Simulation summary

Within r2SCAN meta-GGA, α-GeTe (space group R3m) is found to have a lowest optical phonon at the zone centre (negative if imaginary) of 105.5 cm⁻¹.

Within DFT (PBE), ScAlO3 (space group P4/mbm) is found to have a lowest optical phonon at the zone centre (negative if imaginary) of -204.0 cm⁻¹.

NaTl2Bi (space group Fm-3m) was studied in DFT (PBEsol) (remark: doubtful: differences from other cells or methods may come from unequal k-meshes, smearings or other settings), where its lowest optical phonon at the zone centre (negative if imaginary) equals 64.72 cm⁻¹.

Within DFT (PBEsol), a sheet of SnS (+0.8% uniaxial strain along a shortest lattice vector) is found to have a lowest optical phonon at the zone centre (negative if imaginary) of 42.38 cm⁻¹.

ordered Sc0.6Al0.4N (space group Immm) was studied in DFT (PBEsol), where its lowest optical phonon at the zone centre (negative if imaginary) equals 132.7 cm⁻¹.

InScO3 (space group R3) was studied in DFT (PBE), where its lowest optical phonon at the zone centre (negative if imaginary) equals 116.5 cm⁻¹.

ordered InP0.5Sb0.5 (space group P-4m2) was studied in SevenNet-l3i5 (machine-learned potential), where its lowest optical phonon at the zone centre (negative if imaginary) equals 56.01 cm⁻¹.

Within PET-OMAD-S (machine-learned potential), NaGaSeTe (space group P4/mmm) is found to have a lowest optical phonon at the zone centre (negative if imaginary) of -102.1 cm⁻¹.

Within MACE-MPA-0 (machine-learned potential), ordered Ta0.25Nb0.75O2 (space group Pmmm) is found to have a lowest optical phonon at the zone centre (negative if imaginary) of 52.02 cm⁻¹.

rutile SnO2 (space group P42/mnm) was studied in LAK, where its lowest optical phonon at the zone centre (negative if imaginary) equals 128.8 cm⁻¹.

Within SevenNet-0+D3(BJ) (machine-learned potential), InAsO4 (space group P3121) is found to have a lowest optical phonon at the zone centre (negative if imaginary) of 18.89 cm⁻¹.

Within MACE-MPA-0 (machine-learned potential), AlCu (space group P4/mmm) (+1.5% biaxial strain in the (001) plane) is found to have a lowest optical phonon at the zone centre (negative if imaginary) of 196.4 cm⁻¹.

Within PET-MAD-S 1.6 (machine-learned potential), AgAl3 (space group Pm-3m) (on the lattice of CuAl3) is found to have a lowest optical phonon at the zone centre (negative if imaginary) of 159.9 cm⁻¹.

alpha-LiGaO2 (+1.2% uniaxial strain along [11-20]) was studied in DFT (PBEsol), where its lowest optical phonon at the zone centre (negative if imaginary) equals 204.1 cm⁻¹, its mean electronic relative permittivity equals 3.749 and its long-wavelength refractive index (mean over directions) equals 1.936. Experimentally, unstrained LiGaO2 (Pna21) has an electronic permittivity of 3.017 (along c, ellipsometry) and a refractive index of 1.7626 (single crystal, at 580 nm, middle principal value).

Within SevenNet-0 (machine-learned potential), LuCdSn (space group F-43m) is found to have a lowest optical phonon at the zone centre (negative if imaginary) of 93.93 cm⁻¹.

ordered ZnSe0.5Te0.5 (space group R3m) (-2% biaxial strain in the (0001) plane) was studied in DFT (PBE), where its lowest optical phonon at the zone centre (negative if imaginary) equals 45.60 cm⁻¹.

TiO2 (space group P3121) was studied in DFT (PBEsol), where its lowest optical phonon at the zone centre (negative if imaginary) equals 17.45 cm⁻¹, its mean electronic relative permittivity equals 3.664, its long-wavelength refractive index (mean over directions) equals 1.914 and its birefringence (extraordinary less ordinary index) equals 0.036. Experiment gives TiO2 (anatase, I41/amd) a refractive index of 2.52 (mean index). Experiment gives TiO2 (rutile, P42/mnm) an electronic permittivity of 7.37 (weighted mean over directions) and a size of the birefringence of 0.275 (at 589 nm).

Within AM05, NiAs-type MgS is found to have a lowest optical phonon at the zone centre (negative if imaginary) of 171.8 cm⁻¹, a mean electronic relative permittivity of 5.484, a long-wavelength refractive index (mean over directions) of 2.342 and a birefringence (extraordinary less ordinary index) of 0.004. Experimentally, MgS (Fm-3m) has a refractive index of 2.271 (at 589 nm, 298 K). Experimentally, MgS (rock-salt, Fm-3m) has an electronic permittivity of 5.11.

BaSrHf2O6 (space group R3m) was studied in MACE-MPA-0 (machine-learned potential) (remark: doubtful), where its lowest optical phonon at the zone centre (negative if imaginary) equals -117.8 cm⁻¹.

TiS2 (space group P-3m1) (on the lattice of ZrS2) was studied in optB88-vdW, where its lowest optical phonon at the zone centre (negative if imaginary) equals -91.08 cm⁻¹.

A sheet of NiFePBr was studied in DFT (PBEsol), where its lowest optical phonon at the zone centre (negative if imaginary) equals 86.85 cm⁻¹.

Within MACE-MPA-0 (machine-learned potential), HgSiNSb (space group P3m1) is found to have a lowest optical phonon at the zone centre (negative if imaginary) of 29.44 cm⁻¹.

Within DFT (PBEsol), ordered AlAs0.875Sb0.125 (space group Pmm2) is found to have a lowest optical phonon at the zone centre (negative if imaginary) of 52.97 cm⁻¹.

Within DFT (PBE), GdPd2P2 (space group I4/mmm) is found to have a lowest optical phonon at the zone centre (negative if imaginary) of 61.64 cm⁻¹.

Ga4Te3S (space group P3m1) was studied in PET-OMat-S+D3(BJ) (machine-learned potential), where its lowest optical phonon at the zone centre (negative if imaginary) equals 18.78 cm⁻¹.

ordered CdSe0.5Te0.5 (space group P3m1) (-1.6% biaxial strain in the (0001) plane) was studied in PBE+D3, where its lowest optical phonon at the zone centre (negative if imaginary) equals 16.87 cm⁻¹.

Within DFT (PBE), ordered Hg0.5Zn0.5S (space group R3m) (+1% biaxial strain in the (0001) plane) is found to have a lowest optical phonon at the zone centre (negative if imaginary) of 40.95 cm⁻¹.

Within DFT (PBEsol), alpha-Ti (+2.4% biaxial strain in the (0001) plane) is found to have a lowest optical phonon at the zone centre (negative if imaginary) of 134.9 cm⁻¹.

Within MACE-MPA-0 (machine-learned potential), a sheet of ordered TiSe1.5S1.5 (remark: doubtful) is found to have a lowest optical phonon at the zone centre (negative if imaginary) of 47.85 cm⁻¹.

Within PET-OMat-S (machine-learned potential), Ru3Ni (space group P-6m2) (+3% biaxial strain in the (0001) plane) is found to have a lowest optical phonon at the zone centre (negative if imaginary) of 130.0 cm⁻¹.

Within MACE-MPA-0 (machine-learned potential), Ca2HfZrO6 (space group Fm-3m) is found to have a lowest optical phonon at the zone centre (negative if imaginary) of -232.5 cm⁻¹.

ordered CdS0.5Se0.5 (space group P3m1) (+0.75% biaxial strain in the (0001) plane) was studied in Stillinger-Weber (force field), where its lowest optical phonon at the zone centre (negative if imaginary) equals 84.47 cm⁻¹.